At the r2SCANh level, monoclinic ordered Mg0.5Zn0.5BeSe2 (Pm) shows a cell volume per atom of 20.6 Å3/atom.
At the r2SCAN+U+rVV10 level, monoclinic CrRb2F4 (P2_1/c) shows a cell volume per atom of 18.3 Å3/atom.
According to r2SCAN, CsRuO2 (I-42d) has a cell volume per atom of 18.6 Å3/atom.
At the r2SCAN level, KIrSn4 (I4/mcm) shows a cell volume per atom of 29.2 Å3/atom.
According to PBE, orthorhombic Ca3B2N8 (Cmmm) has a cell volume per atom of 16.9 Å3/atom.
According to PBEsol, rhombohedral Rh3Sr2Li (R-3m) has a cell volume per atom of 18.9 Å3/atom.
According to r2SCAN+U, perovskite FeCeO3 has a cell volume per atom of 12.0 Å3/atom.
At the r2SCAN+U level, triclinic CoKRb2F6 (P-1) shows a cell volume per atom of 17.2 Å3/atom.
At the r2SCAN level, hexagonal Re4W3B3 (P6_3mc) shows a cell volume per atom of 12.3 Å3/atom.
Experimentally, Cs2TiF6 (P-3m1) has a volume of 18.59 Å³/atom (295 K, diffraction). According to r2SCAN, Cs2TiF6 (Fm-3m) has a cell volume per atom of 20.5 Å3/atom.
According to PBE, triclinic Mn2KF7 (P-1) has a cell volume per atom of 15.9 Å3/atom.
According to r2SCAN+rVV10, monoclinic V2NaF6 (C2/m) has a cell volume per atom of 12.5 Å3/atom.